First-principles data

crystal, symmetry, case, experiment, theory, remark, result
YTiMoIr2, #119, -, -, hybrid DFT (HSE06), -, DOS within ~0.2 eV of E_F 0.561 states/eV per atom; arithmetic mean of the Voigt and Reuss shear moduli 63.53 GPa; modulus of elasticity (Hill average) 170.9 GPa; elastic stiffness c11 275.7 GPa; elastic stiffness c12 135.4 GPa; elastic stiffness c13 140.5 GPa
MgBiSeS, #160, -, -, DFT (LDA), -, DOS within ~0.2 eV of E_F 0.338 states/eV per atom; Fermi velocity averaged over the Fermi surface 5.754 10⁵ m/s
ordered SrZnGe0.5Sn0.5, #187, -, -, SG4, -, DOS within ~0.2 eV of E_F 0.290 states/eV per atom
cubic perovskite SrNbO3, -, +2% equibiaxial strain in (001), -, WC, -, DOS within ~0.2 eV of E_F 0.254 states/eV per atom
Sn4C2AsSe, #187, -, -, DFT (PBEsol), -, DOS within ~0.2 eV of E_F 0.258 states/eV per atom
CrC, #225, -3% equibiaxial strain in (001), -, DFT (LDA), -, DOS within ~0.2 eV of E_F 0.974 states/eV per atom; Fermi velocity averaged over the Fermi surface 3.311 10⁵ m/s; maximum local spin moment 0.001 Bohr magnetons
MnFe, Pmma, -, -, DFT (r2SCAN), -, DOS within ~0.2 eV of E_F 1.110 states/eV per atom; Fermi velocity averaged over the Fermi surface 3.183 10⁵ m/s
MnNi6Mg, #187, -, -, DFT (r2SCAN), -, DOS within ~0.2 eV of E_F 0.654 states/eV per atom; spin polarisation near the Fermi level -50.76 %; maximum local spin moment 3.674 Bohr magnetons
Te, Pm-3m, -, -, PBEsol+D3(BJ), -, DOS within ~0.2 eV of E_F 0.512 states/eV per atom; Fermi velocity averaged over the Fermi surface 16.80 10⁵ m/s
InSbO2, R-3m, -, -, DFT (PBEsol), -, DOS within ~0.2 eV of E_F 0.159 states/eV per atom; Fermi velocity averaged over the Fermi surface 12.07 10⁵ m/s; arithmetic mean of the Voigt and Reuss shear moduli 44.53 GPa; modulus of elasticity (Hill average) 119.3 GPa; elastic stiffness c11 186.8 GPa; elastic stiffness c12 83.32 GPa
Cr5Ir, #123, -3% equibiaxial strain in (100), -, MS2, "doubtful: the run may have ended in a false, metastable or unconverged electronic or spin state", DOS within ~0.2 eV of E_F 0.941 states/eV per atom; spin polarisation near the Fermi level 21.50 %; maximum local spin moment 1.221 Bohr magnetons
Ru5Ni3, #65, in the Co5Ni3 lattice, -, DFT (PBEsol), -, DOS within ~0.2 eV of E_F 0.990 states/eV per atom
ordered LuIn0.5Ga0.5, #123, -, -, DFT (r2SCAN), doubtful, DOS within ~0.2 eV of E_F 0.509 states/eV per atom; Fermi velocity averaged over the Fermi surface 5.177 10⁵ m/s
NbW2AgAl5, #5, -, -, WC, -, DOS within ~0.2 eV of E_F 0.545 states/eV per atom
NpCo2, #227, +1.5% equibiaxial strain in (001), "unstrained NpCo2 (Fd-3m): ordered moment = 0.5 μB (powder, for Np, 5 K, polarized neutron diffraction at 60 kOe)", DFT (PBEsol), -, DOS within ~0.2 eV of E_F 2.423 states/eV per atom; maximum local spin moment 0.000 Bohr magnetons; strain-induced change in total energy 10.72 meV atom⁻¹; average of the two in-plane principal stresses (tension taken as positive) 5.665 GPa
Hf2ZrTiN4, C2/m, +3% biaxial strain in the (100) plane, -, SCAN, -, DOS within ~0.2 eV of E_F 0.370 states/eV per atom